DFT results

Ga₂In₃AlN₆ (space group Amm2)
functional: GFN1-xTB (tight binding)
volume: 12 Å³/atom

layered LiNbO₂, -1% biaxial strain in the (11-20) plane
functional: PET-MAD-S 1.6 (machine-learned potential)
volume: 9 Å³/atom
observed: unstrained LiNbO2 (P63/mmc): volume 9.66 Å³/atom (diffraction)

Cd₅Hg₂SeTe₆ (space group Imm2), +1% biaxial strain in the (001) plane
functional: PBE
volume: 36 Å³/atom

NbVO₄ (space group I4₁md)
functional: SevenNet-0 (machine-learned potential)
volume: 12 Å³/atom